When Ca2BN2H [Pnma] is calculated with an estimate of Ce³⁺'s light (PBEsol ΔSCF and a learned potential's force constants, scaled to measurement), the predicted energy of the 5d–4f luminescence of Ce³⁺ is 1.87 eV.
We ran r2SCAN meta-GGA on Ba8SnO6 [Amm2] and found that its density ρ is 5.33 g/cc, its decomposition energy ΔE_d (compound minus competing phases) is 157 meV/atom and its cohesive energy E_c is 4.66 eV per atom.